Computed values

Compound  Space group  Case  observed  Theory  Remark  Result
monoclinic Cu2SiS3  Cc  -  -  HSE06  -  net magnetic moment 0.00 μB per atom
AsPS3  No. 1  -  -  r2SCAN+D4  -  calculated band gap 1.62 eV
intermetallic Nb3Ga2  No. 127  -  -  r2SCAN  -  formation energy -0.45 eV per atom
holmium copper antimonide Ho2CuSb4  No. 49  -  -  r2SCAN+rVV10  -  formation energy -0.77 eV per atom
ruthenium osmium silicide Ru3OsSi4  No. 229  -  -  phonons alone in r2SCAN, at 300 K  -  mean free path of electrons at 300 K in r2SCAN 43.2 nm
lanthanum cobalt germanide LaCoGe2  No. 63  -  -  r2SCAN  -  density 7.29 g/cm³; energy above competing phases 23 meV/atom; cohesive energy 4.73 eV/atom; states at Fermi level 0.43 per eV per atom
Mg2Rh4PdB2As  P4/mbm  -  -  r2SCAN  -  net magnetic moment 0.00 μB per atom
potassium calcium iridium hydride KCaIrH6  No. 216  -  -  r2SCAN  without LO-TO splitting  highest zone-center phonon frequency 2052 cm⁻¹
zirconium aluminum carbide ZrAl4C4  No. 164  -  -  PBEsol, at 300 K with vibrations  -  volume at 300 K with vibrations by PBEsol 11.85 Å³ per atom
CrVO4-type indium(III) phosphate  -  -  -  r2SCAN with independent particles and G0W0's gap, where absorption reaches 1 per μm  by direct transitions alone, 1.62 eV above the indirect gap  photon energy at which absorption reaches 1 per μm 7.26 eV
rubidium gold hydride RbAuH2  No. 140  -  -  HSE06  -  calculated band gap 1.99 eV
Br2Pb2Se  No. 164  -  -  r2SCAN+rVV10  -  density 6.66 g/cm³; cohesive energy 3.24 eV/atom
LuAuGe  P63mc  -  -  r2SCAN  -  plasmonic quality −ε1/ε2 at 633 nm 0.00; reflectance at 633 nm 52 %; transmittance of daylight through a film 10 nm thick 14 %; contrast of the reflectance between polarisations at 633 nm 2 points
magnesium vanadium oxide MgVO2  No. 123  -  -  r2SCAN+U  -  volume 9.8 Å³ per atom
hafnium tin boride Hf4Sn3B4  No. 160  compare: mixture  -  BEEF-vdW against the same mixture  -  energy in BEEF-vdW above the mixture of its competing phases 36 meV per atom
Cl2PZr2  No. 166  -  -  a sum over the Fermi surface (r2SCAN on LDA's structure, without spin-orbit coupling)  -  mean plasma frequency 4.54 eV; lowest plasma frequency of any direction 0.56 eV; highest plasma frequency of any direction 5.55 eV; root-mean-square Fermi velocity 8.01 10⁵ m/s; resistivity times mean free path 19.7 10⁻¹⁶ Ω m²; resistivity times mean free path, along the best axis 13.2 10⁻¹⁶ Ω m²
intermetallic LuYCd2  No. 225  -  -  r2SCAN  -  resistivity at 300 K 23.0 μΩ cm
tin(II) sulfide  No. 12  -  SnS (Pnma): electron mass = 0.45 m_e (density-of-states, approximate); SnS (orthorhombic, Pnma): hole mass = 0.95 m_e (density-of-states)  a calculation of effective masses (r2SCAN on HSE06+D3's structure, without spin-orbit coupling)  -  mean hole mass 0.26 mₑ; density-of-states mass of the electrons 0.36 mₑ; electron mass in the lightest direction 0.08 mₑ; electron mass in the heaviest direction 0.86 mₑ; electrons' distance to the next band at their edge 2.54 eV; density-of-states mass of the holes 0.47 mₑ
Si4Te3Th5  No. 160  -  -  r2SCAN  -  bulk modulus 84 GPa
ZnBe3Te4  I-42m  -  -  r2SCAN  -  net magnetic moment 0.00 μB per atom
BaPt  P63/mmc  -  -  r2SCAN+rVV10  -  formation energy -0.85 eV per atom
La2AcIn  P4/mmm  -  -  r2SCAN+rVV10  -  density 7.62 g/cm³; energy above competing phases 32 meV/atom; cohesive energy 4.08 eV/atom; states at Fermi level 1.57 per eV per atom
TiCrC2  R-3m  -  -  r2SCAN  -  largest atomic moment 1.77 μB; magnetisation 0.55 T; size of the spin polarisation at Fermi level 70 %; lead of parallel spins over the best other order 10 meV per magnetic atom
RaTeI  Pma2  -  -  r2SCAN+rVV10  -  formation energy -1.72 eV per atom
yttrium digermanate  No. 36  no spin  -  r2SCAN  -  density 5.78 g/cm³; cohesive energy 5.99 eV/atom
copper indium tin phosphide CuInSn2P4  No. 82  -  -  r2SCAN  -  density 4.79 g/cm³; energy above competing phases -7 meV/atom; cohesive energy 3.48 eV/atom
β-trilithium phosphate  -  -  density = 2.46 g/cm³ (lithiophosphate, measured specific gravity)  r2SCAN  -  density 2.51 g/cm³; energy above competing phases -151 meV/atom; cohesive energy 5.02 eV/atom
cubic dicalcium germanide  -  -  -  r2SCAN  -  net magnetic moment 0.00 μB per atom
gallium monosulfide  No. 166  -  GaS (3-layer polytype, R-3m): band gap = 2.55 eV (film, room-temperature photoluminescence)  GW (G0W0 from r2SCAN)  -  calculated band gap 2.78 eV
monoclinic gallium sesquisulfide  No. 9  -  -  r2SCAN+rVV10  -  lowest optical vibration at Γ 73 cm⁻¹; highest vibration at Γ, with the longitudinal shift 434 cm⁻¹
LiTaMoO6  P-421m  -  -  r2SCAN  -  formation energy -2.57 eV per atom
sodium mercury selenide Na2HgSe2  No. 72  -  -  r2SCAN+rVV10  -  net magnetic moment 0.00 μB per atom